Calculated properties

| Formula | Space group | Case | Method | Remark | Result | measured |
|---|---|---|---|---|---|---|
| LaYCu2In6 | Amm2 | - | DFT (r2SCAN) | - | V/N 23.3 Å^3/atom | - |
| HfZrCO | R3m | - | vdW-DF-cx | - | enthalpy of formation -1.92 eV/atom | - |
| SrYCuS3 | Cmcm | - | DFT (PBEsol) | without LO-TO splitting | top zone-centre optical mode 304 cm⁻¹ | - |
| Mg2HfTiAg8 | Immm | - | PET-OMAD-S (machine-learned potential) | - | bulk elastic modulus 105 GPa | - |
| VCo3Se4 | P-43m | - | DFT (PBEsol) | - | Voigt-Reuss-Hill Poisson ratio ν_VRH 0.353; isotropic aggregate V_P 3.738 km/s; speed of sound (shear waves, polycrystal) 1.781 km/s; θ_D from elastic constants 228.1 K | - |
| As2S3 | Pmn2_1 | lattice parameters set to P2S3 values | rVV10 | - | lowest q = 0 optical phonon frequency ν_opt (minus sign if imaginary) 35.86 cm⁻¹ | - |
| Fe2Co | Cmmm | - | MACE-MPA-0 (machine-learned potential) | - | enthalpy of formation -0.04 eV/atom | - |
| Sn5GeSi3C3 | P31m | - | optPBE-vdW | - | enthalpy of formation 0.71 eV/atom | - |
| ZrVWSi6 | Fmm2 | - | hybrid DFT (HSE06) | - | computed band gap E_g 0.00 eV | - |
| Cr2NiAu3Pd2 | Fmmm | - | DFT (PBEsol) | - | net spin moment 0.91 Bohr magnetons per atom | - |
| AgPtPd2 | P4/mmm | lattice parameters set to MgPtPd2 values | DFT (PBEsol) | - | ρ_ph(300 K) in the ab plane 6.126 μΩ-cm; phonon-limited electrical resistivity ρ_c at 300 K 5.418 μΩ-cm; electron-phonon coupling parameter 0.272; mean free path of electrons at 300 K 16.00 nm | - |
| Sc2RuAg2 | I4/mmm | - | DFT (PBEsol) | - | enthalpy of formation -0.44 eV/atom | - |
| La2O2BrI | P4mm | - | PBEsol+D3(BJ) | doubtful: it relaxed to a cell whose proportions differ from the given one's by over 8% | enthalpy of formation -3.26 eV/atom | - |
| InRhPdZn | F-43m | - | WC | - | V/N 15.3 Å^3/atom | - |
| VPbO2 | R-3m | under uniaxial strain of +2% in the [1-100] direction | MS-B86bl | - | net spin moment 0.45 Bohr magnetons per atom | - |
| CuGeP2 | I-42d | (001)-plane biaxial strain: +1% | DFT (r2SCAN) | - | lowest q = 0 optical phonon frequency ν_opt (minus sign if imaginary) 107.2 cm⁻¹ | - |
| GdTeSe2O | P4/nmm | - | LDA+U | - | DOS within ~0.2 eV of E_F 0.140 states/eV per atom; spin polarization near E_F 0.12 %; maximum atom-resolved spin moment 6.864 μB | - |
| BaCaIn2AsP | C2/m | - | MACE-MPA-0 (machine-learned potential) | - | lowest q = 0 optical phonon frequency ν_opt (minus sign if imaginary) 40.37 cm⁻¹ | - |
| BaHSBr | P6_3mc | - | hybrid DFT (HSE06) | - | V/N 30.2 Å^3/atom | - |
| InGaS2 | Pmn21 | - | TM | doubtful: it includes the strain energy of another functional's geometry | enthalpy of formation -0.59 eV/atom | - |
| Ta3Cd | Cmmm | - | hybrid DFT (HSE06) | doubtful: it includes the strain energy of another functional's geometry | enthalpy of formation 0.09 eV/atom | - |
| InSn3 | I4/mmm | - | MACE-MPA-0 (machine-learned potential) | - | enthalpy of formation 0.03 eV/atom | - |
| PdNi4AlP | P4/mmm | - | DFT (r2SCAN) | - | V/N 11.9 Å^3/atom | - |
| BaTiS3 | R-3c | - | r2SCANh | - | computed band gap E_g 0.74 eV | BaTiS3 (quasi-1D hexagonal, P63cm): band gap 0.35 eV (polarised infrared transmission) |